Simulation summary

At the MACE-MPA-0 (machine-learned potential) level, the (100) facet of argutite (GeO2) (8.9 Å thick film) shows a surface energy of 0.90 J/m2.
According to PBEsol, RuIr3O8 (space group Cmmm) has a bulk modulus of 298 GPa.
According to LDA, a nanosheet of 2H-VS2 (4L) (remark: doubtful) has a work function of 6.31 eV.
According to PBEsol, a (010)-oriented InGa3P2As2 surface (space group Cm) (6.0 Å thick film) has a mean distance to the nearest neighbour of 2.389 Å, a distance between the film's outermost nuclei of 4.525 Å and a shortest distance between two atoms of 2.319 Å.
According to PBE, a (110)-oriented chalcopyrite MgSiP2 surface (space group I-42d) (4.1 Å thick film) has a surface energy of 0.65 J/m2.
At the PET-OMAD-S+D3(BJ) (machine-learned potential) level, 4H-GaSe shows a volume of 22.9 Å³/atom. As measured, it has a volume of 24.41 Å³/atom (diffraction).
According to PBE, HfZr2TiSO7 (space group C2) (remark: doubtful: it includes the strain energy of another functional's geometry) has an energy of mixing from HfZr2TiO8 and HfZr2TiS8 in the C222 structure of 133.2 meV/atom.
According to LDA, Pt2GeSi (space group Pmn2_1) (remark: doubtful: it includes the strain energy of another functional's geometry) has a formation energy of -0.61 eV/atom.
According to r2SCAN, a (10-10)-oriented hcp Re surface (11.9 Å thick film) has a density of states within about 0.2 eV of the Fermi level of 0.799 states/eV per atom.
According to SevenNet-0 (machine-learned potential), HfWN2 (space group P-6) has an elastic constant C44 of 52.63 GPa, a Poisson's ratio (Hill average) of 0.406, a longitudinal speed of sound in a polycrystal of 4.751 km/s, a transverse speed of sound in a polycrystal of 1.887 km/s and an elastic Debye temperature of 281.8 K.
According to PBE, a (100)-oriented ScAlPAs surface (space group Pmn2_1) (6.1 Å thick film) has a surface energy of 0.67 J/m2.
According to PBE, a (010)-oriented Be3ZnSTeSe2 surface (space group Cm) (3.8 Å thick film) has an ionization potential of 5.54 eV.
According to PBE, nickel at the palladium position (Ni_Pd) in δ-Pd2Al3 (substitution level 1/12) has a lattice constant a of 4.218 Å, a lattice constant c of 5.212 Å, a mean distance from the doped site to its 11 nearest neighbours of 2.644 Å and a change in volume per atom of -1.149 %.
At the PET-OMAD-S (machine-learned potential) level, IrRh (space group Pmmm) shows a formation energy of -0.01 eV/atom.
At the SevenNet-l3i5 (machine-learned potential) level, a (001)-oriented Fe4Co surface (space group I4/mmm) (7.1 Å thick film) shows a surface energy of 3.19 J/m2.
According to PET-OMat-S (machine-learned potential), Ga5AlP3Sb3 (space group P3m1) has a shear modulus (Hill average) of 31.26 GPa, a Young's modulus (Hill average) of 79.04 GPa, an elastic constant C11 of 99.35 GPa, an elastic constant C12 of 37.38 GPa, an elastic constant C13 of 27.90 GPa and an elastic constant C33 of 118.4 GPa.
According to revPBE, a (001)-oriented rock-salt ZrN surface (6.9 Å thick film) has a calculated band gap of 0.00 eV. Experimentally, bulk ZrN (NaCl type, Fm-3m) has a band gap of 0 eV (a metal, no gap).
At the PET-OMat-S (machine-learned potential) level, silver at the platinum position (Ag_Pt) in Pt3TeSe5 (space group P31m) (substitution level 1/9) (remark: doubtful: it includes the strain energy of another functional's geometry) shows a substitution energy of 1.46 eV.
According to PBE, BaSrTiSnO6 (space group Pmmm) has a shear modulus (Hill average) of 92.44 GPa, a Young's modulus (Hill average) of 230.5 GPa, a highest zone-centre vibration of the computed cell of 727.6 cm⁻¹, a Poisson's ratio (Hill average) of 0.247, a longitudinal speed of sound in a polycrystal of 6.752 km/s and a transverse speed of sound in a polycrystal of 3.916 km/s.
At the r²SCAN+rVV10 level, a neutral P vacancy (site 2 of 3) in Ta2Nb3P5 (space group P-6m2) (30-atom cell, from the pure elements) (remark: doubtful: it includes the strain energy of another functional's geometry) shows a formation energy of 4.01 eV.
At the MACE-MPA-0 (machine-learned potential) level, the (10-10) surface of KMgSb (space group P63mc) (8.3 Å film) shows a surface energy of 0.34 J/m2.
According to PET-OMAD-S (machine-learned potential), Ga2Al3As2P3 (space group Cm) has a formation energy of -0.45 eV/atom.
At the PBEsol level, antimony at the silicon position (Sb_Si) (site 1 of 2) in LaSi2TaO8 (space group I-4m2) (16.7% Sb substitution) shows a lattice constant a of 6.922 Å, a lattice constant c of 6.137 Å, a mean distance from the doped site to its 4 nearest neighbours of 1.955 Å and a change in volume per atom of 4.266 %.
At the r²SCAN+rVV10 level, Pd3PAs (space group Pmm2) shows a calculated band gap of 0.00 eV.